DFT results

crystal  space group  system  method  remark  result  lab value
HgS  P3221, No. 154  -  PBE  -  mean atomic volume 28.2 Å3/atom  volume = 23.55 Å³/atom (diffraction)
In2CuPS2  I-4m2, No. 119  -  PBE+D3(BJ)  doubtful: differences from other cells or methods may come from unequal k-meshes, smearings or other settings; without LO-TO splitting  highest optical phonon frequency at Γ 328 cm^-1  -
NiS  Fm-3m, No. 225  under uniaxial strain of +4.5% in the [111] direction  LDA  -  net magnetization 0.00 μB per atom  -
SnZrSe2Te2  P2/m, No. 10  -  r2SCAN+rVV10  doubtful: it includes the strain energy of another functional's geometry  formation energy per atom -0.75 eV/atom  -
SnZn4Se4Te  R3m, No. 160  -  MACE-MPA-0 (machine-learned potential)  doubtful: it includes the strain energy of another functional's geometry  formation energy per atom -0.42 eV/atom  -
Rh  P63/mmc  -  MACE-MPA-0 (machine-learned potential)  -  mean atomic volume 14.1 Å3/atom  Rh (Fm-3m): volume = 13.75 Å³/atom (diffraction)
InCu2ScO4  P2/m, No. 10  under biaxial strain of +1% in the (001) plane, other dimensions fixed  PBE  -  mean distance to the closest neighbouring atom 1.937 Å; minimum first-shell distance around In 2.211 Å; largest In–ligand distance in the first coordination shell 2.246 Å  -
InGaN2  R3m  -  WC  -  theoretical VBM–CBM gap 0.19 eV  In0.5Ga0.5N (alloy, wurtzite, P63mc): band gap = 1.75 eV (film, 295 K, optical absorption)
tetragonal Ru2Ge3  -  under biaxial strain of -0.75% in the (001) plane  PBE  -  theoretical VBM–CBM gap 0.39 eV  unstrained Ru2Ge3 (tetragonal high-temperature phase, P-4c2): band gap = 0.34 eV (high-temperature phase, gap derived from resistivity, resistivity vs temperature)
Hf2Ti7  Amm2  +1% uniaxial strain along [100]  PET-OMat-S (machine-learned potential)  -  mean atomic volume 18.5 Å3/atom  -
Re3B  Cmcm  at 6 GPa  PET-OMat-S (machine-learned potential)  -  mean atomic volume 12.4 Å3/atom  Re3B (Cmcm) at ambient pressure: volume = 12.21 Å³/atom (diffraction)
HgSnSe2  P-6m2, No. 187  -  rVV10  -  formation energy per atom -0.08 eV/atom  -
MnPr2Ge2O8  Imm2, No. 44  -  PBE+U  -  a-axis lattice constant 8.353 Å; cell parameter along the b axis 15.89 Å; length of lattice vector c 5.293 Å  -
Ni8GeSi7  Cm, No. 8  -  RPBE  doubtful: it includes the strain energy of another functional's geometry  formation energy per atom -0.43 eV/atom  -
ZnO  P4/mmm, No. 123  -  LDA  -  mean atomic volume 13.2 Å3/atom  ZnO (P63mc): volume = 11.90 Å³/atom (293 K, diffraction)
CdZnSe2  P3m1  -1% uniaxial strain along [1-100]  Stillinger-Weber (force field)  -  strain-induced change in total energy 0.708 meV atom⁻¹; uniaxial stress (tension positive) -0.900 GPa  -
Sn3Ge3P8  R-3m, No. 166  -  PBEsol  doubtful: it includes the strain energy of another functional's geometry  formation energy per atom 0.24 eV/atom  -
PbGeMo2Te6  R3, No. 146  -  r2SCAN+rVV10  doubtful: it includes the strain energy of another functional's geometry  formation energy per atom -0.09 eV/atom  -
PbSnO2  Cmc21, No. 36  under biaxial strain of +4.5% in the (001) plane  vdW-DF-C09  doubtful  hole effective mass (harmonic mean over directions) 2.295 m_0  -
Li8VO6  R-3  -2% biaxial strain in the (0001) plane  SCAN  -  largest local magnetic moment (spin contribution) 1.014 μ_B  -
MoHf3N4  Pmn21, No. 31  -  LDA  -  N(E) within ~0.4 eV of E_F 0.384 states/eV per atom  -
MoCrO6  P4/mmm, No. 123  at 7.5 GPa  PBE  -  N(E) within ~0.2 eV of E_F 0.448 states/eV per atom  -
Ge2Sb2SeTe4  Cm  -3% biaxial strain in the (010) plane  MACE-MPA-0 (machine-learned potential)  -  mean atomic volume 30.2 Å3/atom  -
α-MgCl2  R-3m, No. 166  under biaxial strain of +2.4% in the (0001) plane  r2SCAN+D4  -  mean atomic volume 22.9 Å3/atom  unstrained MgCl2 (R-3m): volume = 21.88 Å³/atom (diffraction)
AlH3  R-3c, No. 167  +2% strain along [0001], no Poisson relaxation  PBE  -  mean distance to the closest neighbouring atom 1.729 Å; minimum first-shell distance around Al 1.729 Å; largest Al–ligand distance in the first coordination shell 1.729 Å  -
GaIn4PSb4  Cm, No. 8  -  rSCAN  doubtful: it includes the strain energy of another functional's geometry  formation energy per atom -0.24 eV/atom  -
TaYO4  P-4m2, No. 115  at 12 GPa  AM05  -  mean atomic volume 10.7 Å3/atom  TaYO4 (P2/c) at ambient pressure: volume = 12.22 Å³/atom (diffraction)
SrTa2V2O11  R-3m  -  PBE+U  -  a-axis lattice constant 5.622 Å; length of lattice vector c 27.30 Å  -
In3AsSb2  Imm2, No. 44  at 2 GPa  PBEsol  without LO-TO splitting  highest optical phonon frequency at Γ 221 cm^-1  -
Ga4P2AsSb  R3m, No. 160  -  r2SCAN  without LO-TO splitting  highest optical phonon frequency at Γ 371 cm^-1  -
Cd3Pb5O8  Imm2  -  HSE06  -  theoretical minimum direct band gap 2.366 eV  -
W2ReO9  P-3m1  +2.4% biaxial strain in the (0001) plane  PET-MAD-S 1.6 (machine-learned potential)  -  mean atomic volume 13.8 Å3/atom  -